First-principles data

compound & symmetry & case & theory & remark & result & measured \\
\hline
Sc8C4S2TeSe & Imm2 & - & PET-OMAD-S (machine-learned potential) & - & formation enthalpy -1.24 eV/atom & - \\
C6H18AlCl3N2 & Pnma & - & HSE06+D3 & - & volume per atom 10.0 Å^3/atom & volume = 10.38 Å³/atom (203 K, diffraction) \\
CuF$_{4}$Pb & C2/m & - & HSE & - & computed bandgap energy 3.93 eV & - \\
Al$_{2}$Hf$_{2}$Ni$_{3}$Pd & P3m1 & - & AM05 & - & DOS near E$_{F}$ (about ±0.2 eV) 0.603 states/eV per atom & - \\
C$_{5}$H$_{5}$NTe$_{3}$ & P-1 & P = 1.5 GPa & rVV10 & - & volume per atom 13.8 Å^3/atom & - \\
Ag$_{2}$P$_{4}$Sr$_{3}$Zn$_{2}$ & P-3m1 & (10-10)-plane biaxial strain: +1.2% & r²SCAN & - & volume per atom 22.7 Å^3/atom & - \\
GeLa$_{4}$Mg$_{3}$ & P4/mmm & (110)-plane biaxial strain: +1.5% & PET-OMAD-S (machine-learned potential) & - & energy relative to the unstrained structure 2.888 meV/atom; half-trace of the in-plane stress tensor (compression negative) 1.063 GPa & - \\
La3SO3 & R-3 & - & SevenNet-l3i5 (machine-learned potential) & - & K$_{0}$ 77 GPa & - \\
C$_{2}$PtU$_{2}$ & I4/mmm & - & r²SCAN & doubtful & formation enthalpy -0.54 eV/atom & - \\
CaMnSb$_{2}$ & P4/nmm & ε$_{biax}$ = +3% in the (001) plane, all other strains zero & GGA-PBEsol & - & total magnetic moment per atom 0.00 μB per atom & - \\
Ag$_{2}$Ga$_{2}$ScSr & P-3m1 & +0.75% axial strain in the [0001] direction & GGA-PBEsol & - & DOS near E$_{F}$ (about ±0.2 eV) 0.513 states/eV per atom; energy relative to the unstrained structure 0.311 meV/atom; uniaxial stress (tension positive) 0.637 GPa & - \\
CGe$_{2}$MoWY$_{2}$ & Cm & +1.5% axial strain in the [001] direction & r²SCAN & - & volume per atom 18.2 Å^3/atom & - \\
B$_{2}$LaTi$_{2}$ & I4/mmm & - & RPA@r²SCAN & - & formation enthalpy -0.13 eV/atom & - \\
S$_{5}$TeTiW$_{2}$ & Cm & - & r²SCAN+D3(BJ) & - & formation enthalpy -0.95 eV/atom & - \\
Co$_{5}$O$_{8}$ & F-43m & - & r²SCAN+rVV10 & - & total magnetic moment per atom 0.38 μB per atom & - \\
O$_{2}$RbTm & R-3m & - & r²SCAN & - & total magnetic moment per atom 0.50 μB per atom & - \\
α-CdO$_{4}$U & - & (0001)-plane biaxial strain: +4.5% & GGA-PBEsol & doubtful & average electron effective mass 4.18 mₑ & - \\
AgGa$_{2}$NaSe$_{4}$ & I-42m & - & r²SCAN & - & volume per atom 25.6 Å^3/atom & - \\
F$_{5}$InMg & Immm & - & HSE & - & a-axis length 3.677 angstrom; unit-cell parameter b 6.586 angstrom; lattice parameter c 7.992 angstrom; density 4.018 g/cm^3; mean nearest-neighbor separation 1.959 angstrom & - \\
Ag$_{2}$CuO & C2/m & - & GGA-PBEsol & - & DOS near E$_{F}$ (about ±0.2 eV) 0.259 states/eV per atom & - \\
Co2PtMn & Pmmm & - & GGA-PBEsol & - & formation enthalpy 0.00 eV/atom & - \\
Y2Pb & P4/nmm & - & PET-MAD-S 1.6 (machine-learned potential) & - & K$_{0}$ 58 GPa & - \\
O$_{2}$Se & Pmc2$_{1}$ & (010)-plane biaxial strain: -2% & DFT-LDA & - & volume per atom 12.8 Å^3/atom & unstrained O2Se (P42/mbc): volume = 14.58 Å³/atom (139 K, diffraction) \\
HfY$_{5}$Zn$_{6}$ & Immm & - & PET-MAD-S 1.6 (machine-learned potential) & without LO-TO splitting & highest-frequency Γ mode without LO–TO splitting 180 cm^-1 & - \\
Fe$_{2}$Mn$_{7}$O$_{6}$ & C2/m & - & r²SCAN & - & ⟨d$_{NN}$⟩ (Fe site, 10-fold coordination) 2.708 angstrom & - \\
Cr$_{5}$FeMo$_{4}$ & P4/mmm & - & SevenNet-l3i5 (machine-learned potential) & - & K$_{0}$ 216 GPa & - \\
AgNb$_{6}$Ni & Pm-3 & - & GGA-PBEsol & - & lowest zone-center optical phonon frequency (negative if imaginary) 99.04 cm^-1 & - \\
Rn & Im-3m & - & BEEF-vdW & - & computed lowest direct bandgap 4.967 eV & - \\
AgAuGa$_{4}$Pt$_{2}$ & Pm & (010)-plane biaxial strain: -1% & GGA-PBEsol & - & DOS near E$_{F}$ (about ±0.2 eV) 0.282 states/eV per atom; energy relative to the unstrained structure 1.351 meV/atom; half-trace of the in-plane stress tensor (compression negative) -1.243 GPa & - \\
Ge$_{4}$Ni$_{3}$Pt$_{3}$ & Cm & - & MACE-MPA-0 (machine-learned potential) & - & volume per atom 14.9 Å^3/atom & - \\
CrMo$_{2}$N$_{4}$Ta & P-3m1 & - & HSE12s & - & volume per atom 9.6 Å^3/atom & - \\
CdO$_{3}$Si & P2$_{1}$/c & +2% axial strain in the [010] direction & HSE & - & computed bandgap energy 4.40 eV & unstrained CdO3Si (P21/c): band gap = 5.1 eV (powder, 10 K, synchrotron UV-VUV luminescence excitation edge) \\